Simulation summary

PBEsol gives FeSc3O (space group #221) a mean atomic volume of 15.7 Å³ per atom.

PET-MAD-S 1.6 (machine-learned potential) gives TlK2I3 (space group #71) a mean atomic volume of 44.3 Å³ per atom.

HSE06 predicts that AuCoBa2N (space group #123) (at 3 GPa) has a mean atomic volume of 22.3 Å³ per atom.

HSE06 predicts that Sn2Pb3MgTe6 (space group #12) (at 8 GPa) has a mean atomic volume of 28.3 Å³ per atom.

r2SCAN predicts that Co3Cr2VTa6 (space group #71) (remark: doubtful) has a mean atomic volume of 14.6 Å³ per atom.

PBEsol predicts that Cs2AgBiBr6 (space group Fm-3m) (+1.5% biaxial strain in the (001) plane) has a mean atomic volume of 35.7 Å³ per atom.

PBEsol gives Au4Cr (space group #12) (+4.5% biaxial strain in the (001) plane) a mean atomic volume of 17.0 Å³ per atom.

PBEsol predicts that wurtzite cadmium(II) oxide (space group #186) has a mean atomic volume of 16.3 Å³ per atom. In the lab, CdO (Fm-3m) shows a volume of 12.94 Å³/atom (diffraction).

AM05 gives WNb (space group #221) a mean atomic volume of 16.4 Å³ per atom.

rev-vdW-DF2 gives Li2TiF6 (lithium hexafluorotitanate) (space group #162) a mean atomic volume of 10.4 Å³ per atom. Experimentally, Li2TiF6 (P42/mnm) has a volume of 10.64 Å³/atom (diffraction).

r2SCAN gives ordered Rb0.5K0.5Br (space group #225) a mean atomic volume of 33.4 Å³ per atom.

CHGNet 0.3.0 (machine-learned potential) gives CrB-type scandium monosilicide a mean atomic volume of 18.3 Å³ per atom.

r2SCAN predicts that ordered Ge0.5Si0.5O2 (space group #20) has a mean atomic volume of 14.3 Å³ per atom.

r2SCAN predicts that SrMg3Ga (space group Cmcm) has a mean atomic volume of 26.7 Å³ per atom.

PBEsol gives AcSCl (space group #216) (+1% biaxial strain in the (111) plane) a mean atomic volume of 28.3 Å³ per atom.

r2SCAN predicts that LuSbSe (space group I4/mmm) has a mean atomic volume of 24.5 Å³ per atom.

SevenNet-0+D3(BJ) (machine-learned potential) predicts that SiSn (space group P-6m2) (at 1.5 GPa) has a mean atomic volume of 26.2 Å³ per atom.

PET-OMAD-S (machine-learned potential) gives CuScBaTe3 (space group #63) a mean atomic volume of 28.2 Å³ per atom.

PET-OMat-S (machine-learned potential) gives SnAlMn (space group #62) (-0.8% biaxial strain in the (001) plane) a mean atomic volume of 15.7 Å³ per atom.

PET-MAD-S 1.6 (machine-learned potential) gives LuKSe2 (space group #164) (+1% biaxial strain in the (10-10) plane) a mean atomic volume of 28.6 Å³ per atom.

rVV10 gives Ga5InTe3Se3 (space group #8) a mean atomic volume of 29.3 Å³ per atom.

SevenNet-l3i5 (machine-learned potential) gives PtSrSiGe2 (space group #42) a mean atomic volume of 20.3 Å³ per atom.

GAM gives NbMoGe4 (space group C2/m) a mean atomic volume of 15.2 Å³ per atom.

PET-OMAD-S (machine-learned potential) gives Y2Sc2InN5 (space group Immm) a mean atomic volume of 12.7 Å³ per atom.

PBEsol predicts that Sn9C (space group #160) has a mean atomic volume of 31.1 Å³ per atom.

PBEsol gives V3Nb3Pt2 (space group Pmm2) a mean atomic volume of 15.3 Å³ per atom.

SevenNet-l3i5 (machine-learned potential) gives ZrBaN2O8 (space group #164) a mean atomic volume of 13.7 Å³ per atom.

HSE06 gives ordered LaNiAs0.5Sb0.25P0.25 (space group #44) a mean atomic volume of 20.8 Å³ per atom.

optB86b-vdW gives Bi2AuHgAs2 (space group #6) a mean atomic volume of 25.2 Å³ per atom.

PBEsol gives ordered Mg0.75Zn0.25O (space group #215) (at 4 GPa) a mean atomic volume of 11.5 Å³ per atom.

MACE-MPA-0 (machine-learned potential) predicts that ordered Sn0.5Ge0.25Si0.25 (space group #115) (at 8 GPa) has a mean atomic volume of 25.4 Å³ per atom.

PBEsol gives YScAl4 (space group F-43m) a mean atomic volume of 18.8 Å³ per atom.